B3LYP run on hexagonal TiSiC2 (P63mc, #186) finished: theoretical band gap = 2.1 eV
PBEsol run on tetragonal ZnYAsO (P4/nmm, #129) finished: electron effective mass = 0.30 electron masses
r2SCAN run on cubic CuCo4Ta (F-43m, #216), +3% isotropic strain within the (001) plane finished: theoretical band gap = 0.0 eV
HSE06 run on hexagonal SrHOF (P63mc, #186), [1-100]–[11-20] shear strain: +3% finished: theoretical band gap = 6.5 eV
r²SCAN+D3(BJ) run on monoclinic C8H8N2O2 (C2/c, #15) (remark: without LO-TO splitting) finished: highest zone-center phonon = 3208 cm⁻¹
r2SCAN run on tetragonal ZnBa3As2O (P4/mmm, #123) finished: electron effective mass = 0.49 electron masses
PBEsol run on tetragonal TiBaO3, under uniaxial strain of -1.2% in the [110] direction finished: volume = 13 Å³ per atom; vs experiment: unstrained TiBaO3 (P4mm): volume 12.85 Å³/atom (diffraction)
HSE06 run on tetragonal TiAlAgO4 (I-4, #82) finished: theoretical band gap = 2.7 eV
MACE-MPA-0 (machine-learned potential) run on orthorhombic ordered Mg0.4Cd0.6S0.6Se0.4 (Imm2, #44), under uniaxial strain of +1% in the [001] direction finished: volume = 27 Å³ per atom
r2SCAN run on tetragonal Co3PtZr2Si4 (P-4m2, #115) finished: density = 7.966 g/cm³, mean distance to the nearest neighbour = 2.374 Å, lattice constant a = 3.837 Å, lattice constant c = 9.437 Å, mean distance from the Co site to its first shell of neighbours = 2.267 Å
HSE06 run on monoclinic Al3BNP3 (Cm, #8), +2% isotropic strain within the (010) plane finished: onset of strong absorption (10 per μm) = 3.107 eV, reflectance at 589 nm = 26.62 %, refractive index at 589 nm = 3.130, extinction coefficient at 589 nm = 0.076, refractive index at 193 nm = 2.467, extinction coefficient at 193 nm = 2.693
PBEsol run on B19 RhMo, (100) in-plane biaxial strain of +2%, no out-of-plane cell relaxation finished: theoretical band gap = 0.0 eV; vs experiment: unstrained RhMo (phase not stated): band gap 0 eV (a metal, no gap)
OFR2 run on cubic NpN (Fm-3m, #225) finished: density of states within about 0.2 eV of the Fermi level = 1.994 states/eV per atom, mean Fermi velocity = 1.573 10⁵ m/s, spin polarisation near the Fermi level = 70.65 %, largest spin moment on one atom = 2.762 μB; vs experiment: ordered moment 1.4 μB (for Np, on a polycrystal)
BEEF-vdW run on tetragonal Bi2CoLa4 (I4/mmm, #139) finished: density of states within about 0.2 eV of the Fermi level = 0.915 states/eV per atom
AM05 run on rhombohedral Hg3Zn4Se3Te4 (R3m, #160), +1% isotropic strain within the (0001) plane finished: theoretical band gap = 0.0 eV
HSE06 run on orthorhombic In3Ba7O2 (Cmmm, #65) finished: formation energy = -1.1 eV per atom